SiS$_{2}$, two-dimensional structure
functional: rVV10
ΔE$_{f}$: -0.5 eV/atom

ScHfRuCo (P4mm, #99)
functional: PBEsol
ΔE$_{f}$: -0.6 eV/atom

Ta$_{3}$Ti$_{3}$WIr$_{5}$ (Cmmm, #65), (2,2) superlattice
functional: HSE06
calculated energy band gap: 0.0 eV

TiCr2 (Fd-3m)
functional: optB88-vdW
calculated energy band gap: 0.0 eV

CdRu2P (Cmcm)
functional: PET-OMat-S (machine-learned potential)
volume per atom: 16 Å^3/atom

AlN (F$\bar{4}$3m, #216)
functional: PBEsol
H$_{V}$ (empirical estimate): 18.05 GPa
polycrystalline longitudinal elastic wave velocity v$_{l}$: 10.55 km s⁻¹
polycrystalline transverse sound velocity: 6.069 km s⁻¹
elastic Debye temperature θ$_{D}$: 916.7 K
experiment: AlN (P63mc): Knoop hardness = 1230 kgf/mm² (100 g load), longitudinal speed of sound = 10.7 km/s (ceramic, density 3.23 g/cm3), Debye temperature = 966 K (single crystal, from elastic constants, average of measured single-crystal elastic constants); AlN (wurtzite, P63mc): transverse speed of sound = 6333 m/s

Ti$_{4}$Cu$_{3}$Ni$_{3}$ (Cmmm, #65), (1,1) superlattice
functional: r2SCAN
electronic density of states near the Fermi level (within about 0.4 eV): 0.685 states/eV per atom
spin polarisation of the electronic states near the Fermi level: 14.28 %
maximum site-projected spin moment: 0.579 μ_B

VIr$_{2}$ (C2/m, #12)
functional: vdW-DF3-opt1
remark: doubtful: it includes the strain energy of another functional's geometry
ΔE$_{f}$: -0.4 eV/atom

FeB-type TiSi (Pnma, #62)
functional: LDA
remark: doubtful: it includes the strain energy of another functional's geometry
ΔE$_{f}$: -0.8 eV/atom
experiment: formation enthalpy = -39.2 kcal/mol (orthorhombic)

Os$_{2}$MnCoSn$_{8}$ (P422, #89), (1,1) superlattice
functional: PBEsol
electronic density of states near the Fermi level (within about 0.4 eV): 0.614 states/eV per atom
spin polarisation of the electronic states near the Fermi level: -17.82 %
maximum site-projected spin moment: 2.778 μ_B

BaCaZrPbO$_{6}$ (C2/m, #12), (2,2) superlattice
functional: SevenNet-l3i5 (machine-learned potential)
ΔE$_{f}$: -2.5 eV/atom

Ba2CPNIBr (Cm), 1 + 1 superlattice
functional: PBEsol
photon energy at which the absorption coefficient reaches 10 μm⁻¹: 2.871 eV
reflectivity R(λ = 589 nm): 16.97 %
refractive index at 589 nm: 2.401
imaginary part of the refractive index at 589 nm: 0.000
refractive index at 193 nm: 1.990
imaginary part of the refractive index at 193 nm: 1.192

Nb2B3 (Cmcm)
functional: PBEsol+DMFT
long-time d-shell moment in the paramagnet (maximum over sites): 0.090 μ_B
instantaneous d-shell moment (maximum over sites): 1.682 μ_B
ratio of the quasiparticle effective mass to the band mass: 1.062

A15 Mo$_{3}$Ir
functional: r2SCAN
electronic density of states near the Fermi level (within about 0.4 eV): 1.067 states/eV per atom

NbMo$_{4}$ (I4/m, #87)
functional: r2SCAN
calculated energy band gap: 0.0 eV

NaLiCa$_{2}$Cl$_{6}$ (R3, #146), (1,1) superlattice
functional: HSE06
calculated energy band gap: 7.0 eV

CdPbZr6 (P4/nmm), superlattice, 2/2 stacking
functional: PBEsol
ΔE$_{f}$: -0.2 eV/atom

AgO (C2/m, #12)
functional: rev-vdW-DF2
reflectivity R(λ = 589 nm): 42.56 %
refractive index at 589 nm: 2.339
imaginary part of the refractive index at 589 nm: 2.267
refractive index at 193 nm: 1.644
imaginary part of the refractive index at 193 nm: 0.873

VZnAlGa (Pmm2, #25), (4,4) superlattice
functional: r2SCAN
volume per atom: 14 Å^3/atom

Cu$_{3}$In (I4/mmm, #139)
functional: vdW-DF3-opt1
volume per atom: 14 Å^3/atom

Fe$_{3}$Pt (Pmmn, #59)
functional: PBEsol
remark: doubtful
ΔE$_{f}$: 0.0 eV/atom

MnRhCoGa (F$\bar{4}$3m, #216)
functional: PBEsol+DMFT
long-time d-shell moment in the paramagnet (maximum over sites): 3.575 μ_B
instantaneous d-shell moment (maximum over sites): 3.737 μ_B

LaCuHg$_{2}$ (Cmcm, #63)
functional: r2SCAN+SOC
calculated energy band gap: 0.0 eV

LiLa$_{2}$AuO$_{2}$TeS (Pmm2, #25), (1,1) superlattice
functional: PBEsol
harmonic average of the effective mass of holes over crystal directions: 0.405 mₑ

PdAu (P$\bar{3}$m1, #164), (3,3) superlattice
functional: HSE06
calculated energy band gap: 0.0 eV

TaVIr2 (P4/mmm), 3 + 3 superlattice
functional: vdW-DF-C09
remark: doubtful: it includes the strain energy of another functional's geometry
ΔE$_{f}$: -0.5 eV/atom

OsRuAl$_{4}$ (P2$_{1}$/c, #14), (2,2) superlattice
functional: HSE06
calculated energy band gap: 0.0 eV

AgBi (Pmma, #51)
functional: r2SCAN
length of lattice vector a: 5.774 Å
b: 4.491 Å
unit cell dimension c: 7.653 Å
calculated density: 10.61 g/cc
avg. NN distance r$_{NN}$: 2.932 Å
average distance from Bi to its 12 nearest neighbors: 3.427 Å

ScAlO$_{3}$ (Pm$\bar{3}$m, #221)
functional: PBEsol
highest zone-center phonon frequency of the computed cell: 880.1 cm-1
ν$_{H}$: 0.235
polycrystalline longitudinal elastic wave velocity v$_{l}$: 9.750 km s⁻¹
polycrystalline transverse sound velocity: 5.735 km s⁻¹
elastic Debye temperature θ$_{D}$: 896.0 K
experiment: ScAlO3 (perovskite, Pnma): longitudinal speed of sound = 10.08 km/s (isotropic aggregate), transverse speed of sound = 5.72 km/s (isotropic aggregate)

RbKCu$_{2}$C$_{4}$ (Pmmm, #47), (2,2) superlattice
functional: HSE06
average distance from Rb to its 8 nearest neighbors: 3.328 Å

FePtAuCu (I$\bar{4}$m2, #119)
functional: WC
remark: doubtful: it includes the strain energy of another functional's geometry
ΔE$_{f}$: 0.0 eV/atom

ZrTiSi$_{4}$ (C2/m, #12), (2,2) superlattice
functional: r2SCAN
volume per atom: 16 Å^3/atom